Computed values

When Li3Au (Fm-3m) (+3% [001] uniaxial strain) is calculated with PET-OMAD-S (machine-learned potential), the volume is 15.0 Å³ per atom. In experiments on unstrained Li3Au (Fm-3m), the volume is 15.64 Å³/atom (diffraction).
When Al (Fm-3m) (under biaxial strain of +1.5% in the (001) plane, other dimensions fixed) is calculated with PBE+D4, the resistivity times mean free path, ρλ (in the basal plane) is 4.959 10⁻¹⁶ Ω m² and the resistivity times mean free path, ρλ (along c) is 5.154 10⁻¹⁶ Ω m².
When Ti2O3 (P-3m1) is calculated with DFT-PBEsol (remark: without LO-TO splitting), the top optical phonon is 564 cm⁻¹. Experiment gives Ti2O3 (R-3c) a highest zone-centre phonon of 567 cm⁻¹ (298 K, Eg mode, Raman).
When face-centered cubic Ag is calculated with DFT-PBEsol, the elastic constant C44 is 53.59 GPa, the Poisson's ratio (Hill average) is 0.365, the longitudinal speed of sound in a polycrystal is 3.920 km/s, the transverse speed of sound in a polycrystal is 1.807 km/s and the elastic Debye temperature is 237.4 K. In experiments on it, the C44 is 46.1 GPa (fcc, 298 K), the Poisson's ratio is 0.37 (fcc, annealed), the longitudinal speed of sound is 3.8 km/s, the transverse speed of sound is 1.61 km/s (polycrystal, 295 K) and the Debye temperature is 225 K (fcc).